First-principles data

TiLi in P4/nmm, No. 129 by PBEsol -> in-plane ρ<sub>0</sub> × λ (⊥ c) 12.97 10⁻¹⁶ Ω m², ρλ product along [001] 10.91 10⁻¹⁶ Ω m²
Fr4AuBr3 in Cmmm by HSE06 -> min. optical phonon freq. at Γ (imag. as negative) 19.37 cm-1
L12 Mn<sub>3</sub>Ge, ε_[001] = +1.2%, uniaxial by PBEsol -> volume 11.6 Å³ per atom
Sr<sub>2</sub>CaB<sub>2</sub>O<sub>6</sub> in C2/m, No. 12 by r²SCAN+D4 -> effective mass of electrons 0.60 m₀
RaAuSeF in P4/nmm, No. 129, (110)-plane biaxial strain: -1.5% by PET-MAD-S 1.6 (machine-learned potential) -> volume 24.1 Å³ per atom
YPd<sub>2</sub>Al in P6<sub>3</sub>/mmc, No. 194 by HSE06 -> DOS within ~0.2 eV of E<sub>F</sub> 0.507 states/eV per atom
La<sub>2</sub>AlSbTe<sub>6</sub> in Cm, No. 8 by HSE06+D3(BJ) (remark: doubtful) -> effective mass of electrons 0.40 m₀
TiPdGe in P-62m, +2.4% biaxial strain in the (0001) plane by r2SCAN -> DOS within ~0.2 eV of E<sub>F</sub> 0.361 states/eV per atom, strain energy 8.977 meV per atom, average in-plane stress (tensile positive) 3.810 GPa
L12 TaRh<sub>3</sub> in Pm-3m, No. 221, ε_[001] = +1.2%, uniaxial by TM -> volume 14.5 Å³ per atom; vs lab value: unstrained TaRh3 (Pm-3m): volume 14.38 Å³/atom (diffraction)
K<sub>2</sub>BrCl in Cmmm, No. 65 by r2SCAN (remark: without LO-TO splitting) -> highest Γ-point phonon frequency 160 cm-1
PbMg2ZnSe4 in Pm by r2SCAN -> calculated E<sub>gap</sub> 1.35 eV
tin dioxide in C2/m, No. 12 by r2SCAN -> mean first-shell distance ⟨R⟩ for the Sn site 2.059 Å
Cd<sub>3</sub>HgZn<sub>2</sub>Te<sub>6</sub> in Cm, No. 8 by r²SCAN+SOC -> volume 32.9 Å³ per atom
Rb3K2AgO2Te in P-4m2 by PBEsol -> E<sub>f</sub> -0.99 eV/atom
Al<sub>2</sub>GaB<sub>2</sub>P<sub>5</sub> in Cm, No. 8, ε_[010] = +3%, uniaxial by vdW-DF3-opt1 -> strain energy 7.455 meV per atom, uniaxial stress (tension positive) 4.772 GPa
Cs<sub>2</sub>KCuF<sub>6</sub> in Fm-3m, No. 225, (111)-plane biaxial strain: -2.4% by HSE06 -> volume 17.9 Å³ per atom
Ba3InO in Pm-3m, +3% biaxial strain in the (001) plane by rev-vdW-DF2 -> calculated E<sub>gap</sub> 0.00 eV
Ge<sub>6</sub>SiC in P3m1, No. 156 by r2SCAN -> E<sub>f</sub> 0.33 eV/atom
Ca<sub>2</sub>ScTaO<sub>6</sub> in P4/mmm, No. 123 by r2SCAN (remark: doubtful) -> direction-averaged hole mass m<sub>h</sub> (harmonic mean) 0.770 m₀
VW<sub>2</sub>NbC<sub>4</sub> in Cmmm, No. 65 by PBEsol -> min. optical phonon freq. at Γ (imag. as negative) 57.39 cm-1
FePd<sub>5</sub> in P-62m, No. 189 by HSE06 -> DOS within ~0.2 eV of E<sub>F</sub> 0.368 states/eV per atom, near-E<sub>F</sub> spin polarization -35.64 %, largest single-site spin moment (m<sub>max</sub>) 3.879 Bohr magnetons
LaLuSe<sub>3</sub> in Pnma, No. 62 by SG4 -> volume 26.3 Å³ per atom
Ti<sub>4</sub>W<sub>5</sub> in P-3m1, No. 164 by PBEsol -> DOS within ~0.2 eV of E<sub>F</sub> 1.326 states/eV per atom
Pd<sub>3</sub>Mg<sub>2</sub>In in P-3m1, No. 164 by PBEsol -> volume 16.1 Å³ per atom